[DFT-PBE] cubic perovskite SrRuO3 (remark: not the ground state): electronic DOS in a window of about ±0.2 eV centered on the Fermi energy = 0.397 states/eV per atom, spin polarization P close to the Fermi level = -10.90 %, maximum atom-resolved spin moment = 1.130 μ_B [experiment: SrRuO3 (Pnma): ordered moment = 1.4 μB (for Ru, neutron powder diffraction)]